{"compound": "WSSe", "space_group": "P-3m1", "system": "ultrathin sheet, 1 layer", "method": "r²SCAN", "calculated energy band gap [eV]": 1.85, "measured": "WSSe (P3m1): optical gap = 1.89 eV (film, 1 layer, 4 K, reflectance contrast and photoluminescence)"}
{"compound": "Si3GeS4Se4", "space_group": "P1", "method": "DFT-LDA", "mixing enthalpy with respect to Pc GeSSe and Pc SiSSe [meV atom⁻¹]": 5.475}